We ran DFT-r2SCAN on BaIr4As12 [Im-3] and found that its net moment is 0.00 μB per atom. We ran r2SCAN+rVV10 on InHg₂NaTe₄ [No. 121] and found that its density is 6.03 g/cm³, its energy above competing phases is 36 meV/atom and its cohesive energy is 2.32 eV/atom. When Sn₂Co₄TaSc [No. 123] is calculated with DFT-r2SCAN, the density is 9.91 g/cm³, the energy above competing phases is -34 meV/atom, the cohesive energy is 4.99 eV/atom and the states at Fermi level is 0.16 per eV per atom. We ran r2SCAN+U on V₂MnBaK₂O₈ [No. 164] and found that its energy of formation is -2.60 eV per atom. When U₂O₅ [No. 8] is calculated with r2SCAN+U, the net moment is 0.21 μB per atom. When CuAsF₇ [No. 74] is calculated with r2SCAN+rVV10, the net moment is 0.00 μB per atom. Experimentally, Co3ScB2 (P6/mmm) has a volume of 10.27 Å³/atom (diffraction). We ran DFT-r2SCAN on Co₃ScB₂ [No. 191] and found that its volume is 10.1 Å³ per atom. We ran DFT-r2SCAN on NiFeVO5 [C2/c] and found that its mean altermagnetic splitting is 0.064 eV and its largest altermagnetic splitting is 0.33 eV.